Computed values

## RuIrO<sub>4</sub> (space group Cmmm)
HSE06 results
remark: without LO-TO splitting
top zone-centre optical mode: 737 cm-1

## α-PbO2-type GeO2 (space group Pbcn), +1.8% shear strain between [001] and [010]
r2SCAN results
remark: without LO-TO splitting
top zone-centre optical mode: 822 cm-1
experiment: unstrained GeO2 (rutile-type, P42/mnm): highest zone-centre phonon = 873 cm⁻¹ (300 K, micro-Raman spectroscopy)

## ordered In<sub>0.4</sub>Al<sub>0.6</sub>P (space group I-4m2)
r2SCAN results
remark: without LO-TO splitting
top zone-centre optical mode: 452 cm-1

## Rb<sub>2</sub>SrCd<sub>2</sub>S<sub>4</sub> (space group C2/m)
r2SCAN+D3(BJ) results
remark: without LO-TO splitting
top zone-centre optical mode: 301 cm-1

## SrAl2O4 (space group Fd-3m)
r2SCAN results
remark: without LO-TO splitting
top zone-centre optical mode: 780 cm-1

## hexagonal HfB<sub>2</sub>, +3% uniaxial strain along [11-20], other dimensions held
r2SCAN results
remark: without LO-TO splitting
top zone-centre optical mode: 796 cm-1

## WCo (space group Pmma), -0.75% biaxial strain in the (001) plane
r2SCAN results
remark: without LO-TO splitting
top zone-centre optical mode: 272 cm-1

## Rb<sub>2</sub>WOCl<sub>5</sub> (space group I4mm)
MACE-MPA-0 (machine-learned potential) results
remark: without LO-TO splitting
top zone-centre optical mode: 855 cm-1

## La<sub>4</sub>Al<sub>2</sub>O (space group I4/mmm)
HSE06 results
remark: without LO-TO splitting
top zone-centre optical mode: 352 cm-1

## Y<sub>2</sub>CrN (space group R-3m), +3% biaxial strain in the (0001) plane, other dimensions held
r2SCAN results
remark: without LO-TO splitting
top zone-centre optical mode: 325 cm-1

## Al<sub>3</sub>PTe<sub>2</sub> (space group I4/mmm)
r2SCAN results
remark: doubtful: this method may have relaxed the cell to another structure than the given one; without LO-TO splitting
top zone-centre optical mode: 416 cm-1

## CsIrSe<sub>2</sub> (space group R-3m), on the lattice of CsIrS2
PBEsol results
remark: without LO-TO splitting
top zone-centre optical mode: 255 cm-1